Computed values

We ran DFT-PBEsol on cubic iron (Fe) (space group Fm3̄m) (ε_biax = +4.5% in the (110) plane, all other strains zero) (remark: doubtful) and found that its density of states N(E) averaged over approximately EF ± 0.2 eV is 1.699 states/eV per atom, its strain energy per atom is 67.40 meV/atom and its avg. in-plane stress (+ = tension) is 17.92 GPa.

In the lab, unstrained MoP (P-6m2) shows a volume of 14.35 Å³/atom (diffraction). When hexagonal molybdenum phosphide (MoP) (space group P6₃/mmc) ([11̄00] axis strained uniaxially by +1.5%) is calculated with DFT-PBE, the cell volume per atom is 14.7 Å³ per atom.

When trigonal NaAgBr₂ (space group P3m1) is calculated with PET-MAD-S 1.6 (machine-learned potential) (remark: without LO-TO splitting), the highest Γ-point phonon frequency is 206 cm-1.

Measurements on MgZn2O3 (alloy, P63mc) find a band gap of 3.99 eV (film, optical transmission). We ran DFT-PBE on tetragonal MgZn₂O₃ (space group I4̄m2) (+2.4% isotropic strain within the (001) plane) and found that its computed band gap is 1.43 eV.

We ran DFT-PBE on monoclinic Co₂WReO₈ (space group P2) and found that its theoretical density is 7.818 g/cm³, its average nearest-neighbor distance ⟨dNN⟩ is 1.896 Å, its cell parameter a is 4.632 Å, its unit cell dimension b is 5.688 Å, its lattice parameter c is 4.965 Å and its lattice parameter β (conventional cell) is 90.11 degrees.

We ran DFT-PBE on trigonal ScInGa₂O₆ (space group P3̄m1) (remark: without LO-TO splitting) and found that its highest Γ-point phonon frequency is 641 cm-1.

We ran PW91 on wurtzite zinc(II) oxide (space group P6₃mc) (uniaxial [11̄00] strain of +2%, laterally clamped) and found that its softest optical mode frequency at q = 0 (negative if unstable) is 90.94 cm-1.

We ran MACE-MPA-0 (machine-learned potential) on monoclinic ordered SnS₀.₂₅Se₀.₂₅Te₀.₅ (space group Pm) (remark: doubtful: it relaxed to a cell whose proportions differ from the given one's by over 8%) and found that its cell volume per atom is 30.9 Å³ per atom.

We ran DFT-PBEsol on tetragonal Ba₂SnTiO₆ (space group P4/mmm) (at p = 2 GPa) (remark: doubtful) and found that its harmonic mean of the directional hole effective masses is 1.144 mₑ.

In the lab, InN (F-43m) shows a highest zone-centre phonon of 457 cm⁻¹ (film, Raman scattering). When wurtzite indium(III) nitride (space group P6₃mc) (-1.5% isotropic strain within the (101̄0) plane) is calculated with DFT-PBE (remark: without LO-TO splitting), the highest Γ-point phonon frequency is 556 cm-1.

As measured, Cu2Te (phase not stated) has a formation enthalpy of -10 kcal/mol (298 K). When monoclinic cuprous telluride (Cu₂Te) (space group C2/c) is calculated with SevenNet-l3i5 (machine-learned potential), the heat of formation is 0.10 eV atom⁻¹.

We ran DFT-PBE on a sheet of Mg₂SnSe₆O (remark: doubtful) and found that its ionization potential is 6.09 eV.

When tetragonal Ti₂NiSi (space group I4̄m2) (cell parameters taken from Mn₂NiSi) is calculated with DFT-PBEsol, the average nearest-neighbor distance ⟨dNN⟩ is 2.463 Å and the mean bond length between the Ti site and its 12 nearest neighbours is 2.483 Å.

When rhombohedral NbMoCN (space group R3m) (-1% isotropic strain within the (0001) plane) is calculated with DFT-PBE, the cell volume per atom is 10.8 Å³ per atom.

Measurements on Cd2SnO4 (Pbam) find a volume of 12.51 Å³/atom (diffraction). We ran DFT-r2SCAN on inverse spinel cadmium orthostannate (space group Imma) and found that its cell volume per atom is 14.1 Å³ per atom.

When cubic aluminum arsenide (-3% isotropic strain within the (110) plane) is calculated with DFT (LDA), the strain energy per atom is 19.90 meV/atom and the avg. in-plane stress (+ = tension) is -4.830 GPa.